[PET-OMat-S (machine-learned potential)] D022 vanadium trialuminide: ΔHf = -0.28 eV per atom [measured: formation enthalpy -111 kJ/mol (at 298 K, by calorimetry)]
[r²SCAN] Pb5Ge7 [C2]: ΔHf = 0.26 eV per atom